| Compound | Space group | System | Theory | Remark | Result | expt. |
|---|---|---|---|---|---|---|
| WSe2 (tungsten diselenide) | P-6m2 | - | r2SCAN+rVV10 | - | a 3.304 angstrom; c-axis lattice parameter 20.36 angstrom; mass density 8.842 g/cm3; mean nearest-neighbor separation 2.534 angstrom; min. W–1NN distance 2.534 angstrom; longest W–neighbour distance in the first coordination sphere 2.534 angstrom | WSe2 (P63/mmc): density = 9.2 g/cm³ |
| MoZrTi2O8 | P422 | external pressure of 4.5 GPa | r2SCAN | - | a 4.971 angstrom; c-axis lattice parameter 4.858 angstrom; mass density 5.684 g/cm3; mean nearest-neighbor separation 1.930 angstrom; min. O–1NN distance 1.886 angstrom; longest O–neighbour distance in the first coordination sphere 1.886 angstrom | - |
| Mo2GaC MAX phase | - | -1.6% [0001] uniaxial strain | r2SCAN | - | a 3.085 angstrom; c-axis lattice parameter 12.87 angstrom; mass density 8.570 g/cm3; mean nearest-neighbor separation 2.271 angstrom; min. Ga–1NN distance 2.733 angstrom; longest Ga–neighbour distance in the first coordination sphere 3.085 angstrom | unstrained Mo2GaC (P63/mmc): a = 3.01, c = 13.18 Å (powder), density = 8.79 g/cm³ (theoretical density from lattice parameters) |
| C5H6N2O5 | P-1 | biaxially strained by +2.4% in the (001) plane | r2SCAN+D3(BJ) | - | a 5.937 angstrom; unit-cell edge length b 6.787 angstrom; c-axis lattice parameter 9.242 angstrom; mass density 1.744 g/cm3; mean nearest-neighbor separation 1.111 angstrom; min. C–1NN distance 1.079 angstrom | C5H6N2O5 (P-1): a = 5.899, b = 6.929, c = 9.592 Å (single crystal, 298 K, single-crystal X-ray diffraction, on the paper's own axes) |
| alpha-nickel molybdate | - | biaxially strained by +1.6% in the (001) plane | HSE06 | - | a 9.752 angstrom; unit-cell edge length b 8.925 angstrom; c-axis lattice parameter 7.565 angstrom; mass density 4.852 g/cm3; mean nearest-neighbor separation 1.820 angstrom; min. Ni–1NN distance 2.019 angstrom | NiMoO4 (C2/m): a = 9.592, b = 8.755, c = 7.655 Å (powder, X-ray diffraction, on the paper's own axes) |
| GaBSbAs | Pmm2 | - | r2SCAN | - | a 3.811 angstrom; unit-cell edge length b 3.854 angstrom; c-axis lattice parameter 5.599 angstrom; mass density 5.598 g/cm3; mean nearest-neighbor separation 2.294 angstrom | - |
| Sc2Zn5In | Amm2 | - | r2SCAN | - | a 4.419 angstrom; unit-cell edge length b 5.927 angstrom; c-axis lattice parameter 10.52 angstrom; mass density 6.405 g/cm3; mean nearest-neighbor separation 2.767 angstrom | - |
| C4Cl3CoO4Ge | R3 | external pressure of 0.5 GPa | r2SCAN+D3(BJ) | - | a 9.688 angstrom; c-axis lattice parameter 8.754 angstrom; mass density 2.450 g/cm3; mean nearest-neighbor separation 1.500 angstrom; min. Cl–1NN distance 2.157 angstrom; longest Cl–neighbour distance in the first coordination sphere 2.157 angstrom | - |
| Sc3Hf2N4 | R-3m | - | r2SCAN | - | a 3.198 angstrom; c-axis lattice parameter 39.38 angstrom; mass density 7.826 g/cm3; mean nearest-neighbor separation 2.240 angstrom; min. Sc–1NN distance 2.223 angstrom; longest Sc–neighbour distance in the first coordination sphere 2.262 angstrom | - |
| BiSbP2Te6 | Cm | - | r2SCAN+D3(BJ) | - | a 14.58 angstrom; unit-cell edge length b 4.105 angstrom; c-axis lattice parameter 10.42 angstrom; mass density 6.227 g/cm3; mean nearest-neighbor separation 2.747 angstrom; cell angle beta (conventional cell) 97.80 degrees | - |
| Ga5Al2P3Sb4 | R3m | +2% biaxial strain in the (0001) plane | r2SCAN | - | a 4.225 angstrom; c-axis lattice parameter 70.43 angstrom; mass density 4.495 g/cm3; mean nearest-neighbor separation 2.497 angstrom; min. Sb–1NN distance 2.611 angstrom; longest Sb–neighbour distance in the first coordination sphere 2.656 angstrom | - |
| Bi3SbSe2Te4 | Pm | biaxially strained by -1% in the (010) plane | HSE06+D3 | - | a 7.314 angstrom; unit-cell edge length b 4.279 angstrom; c-axis lattice parameter 10.39 angstrom; mass density 7.442 g/cm3; mean nearest-neighbor separation 2.989 angstrom; min. Se–1NN distance 3.013 angstrom | - |
| CaMg5As4 | P-3m1 | biaxially strained by -1% in the (0001) plane | HSE06 | - | a 4.261 angstrom; c-axis lattice parameter 13.91 angstrom; mass density 3.503 g/cm3; mean nearest-neighbor separation 2.677 angstrom; min. Ca–1NN distance 3.054 angstrom; longest Ca–neighbour distance in the first coordination sphere 3.054 angstrom | - |
| Cs4IrS4 | C2/m | +1.5% [100] uniaxial strain | HSE06 | not the ground state | a 11.44 angstrom; unit-cell edge length b 7.996 angstrom; c-axis lattice parameter 7.363 angstrom; mass density 4.293 g/cm3; mean nearest-neighbor separation 2.822 angstrom; min. Cs–1NN distance 3.463 angstrom | - |
| Ir8Ge | I4/mmm | biaxially strained by +1% in the (110) plane | r2SCAN | - | a 8.149 angstrom; c-axis lattice parameter 3.928 angstrom; mass density 20.51 g/cm3; mean nearest-neighbor separation 2.675 angstrom; min. Ge–1NN distance 2.688 angstrom; longest Ge–neighbour distance in the first coordination sphere 2.816 angstrom | - |
| UMn2Ge2 | I4/mmm | biaxially strained by +1.2% in the (001) plane | PBEsol | - | a 3.903 angstrom; c-axis lattice parameter 10.51 angstrom; mass density 10.23 g/cm3; mean nearest-neighbor separation 2.521 angstrom; min. Mn–1NN distance 2.395 angstrom; longest Mn–neighbour distance in the first coordination sphere 2.395 angstrom | unstrained UMn2Ge2 (ThCr2Si2-type tetragonal, I4/mmm): a = 3.993, c = 10.809 Å (powder, 300 K, X-ray diffraction) |